crystal & space group & system & method & remark & calculated band gap [eV] & measured \\
\hline
InGa2Al3P6 & Cm & -1.6% uniaxial strain along [001] & GGA-PBEsol & - & 1.34 & - \\
Pb$_{2}$NiSe$_{2}$Te & No. 156 & - & r²SCAN & - & 0.00 & - \\
GaBNP & P-6m2 & - & r2SCAN+D3(BJ) & - & 0.40 & - \\
SnSi4Ge5 & R3m & -2% biaxial strain in the (0001) plane & AM05 & - & 0.00 & - \\
AgBiO$_{2}$ & No. 99 & - & PBE+D3(BJ) & doubtful: the gap is so narrow that the bands may be crossed or inverted & 0.04 & - \\
FeCoPtNi & No. 47 & +3% shear strain between [010] and [100] & LDA & - & 0.00 & - \\
InGaAsSb & Pmm2 & - & LDA (VWN) & - & 0.00 & - \\
GeBiSbSe$_{4}$ & - & isolated sheet & LDA & doubtful: so small a gap may close between the k-points & 0.05 & - \\
Sc$_{6}$NiTe$_{2}$ & No. 189 & - & GGA-PBEsol & - & 0.00 & band gap 0 eV (a metal, no gap) \\
In2GaAlO6 & P-6m2 & +1% biaxial strain in the (0001) plane & GGA-PBE & - & 1.56 & - \\
Mo2SeTe3 & P3m1 & +1% biaxial strain in the (0001) plane & GW (G₀W₀@PBE) & - & 0.84 & - \\
TeSe$_{5}$ & No. 5 & - & PBE0 & - & 2.07 & - \\
Mg3WO6 & R-3 & - & WC & - & 3.31 & - \\
Fe3Co3Si2 & R3m & +1% biaxial strain in the (0001) plane & BLYP & - & 0.00 & - \\
2H-tungsten telluride & No. 194 & +1.5% biaxial strain in the (0001) plane & PBE0@PBE & - & 1.76 & WTe2 (1T', 6-layer polytype): band gap 0.06 eV (quantum spin Hall monolayer on bilayer graphene/6H-SiC, ARPES) \\
tantalum(V) oxide & No. 25 & -3% biaxial strain in the (001) plane, other dimensions held & GGA-PBE & - & 2.14 & unstrained Ta2O5 (phase not stated): band gap 3.9 eV \\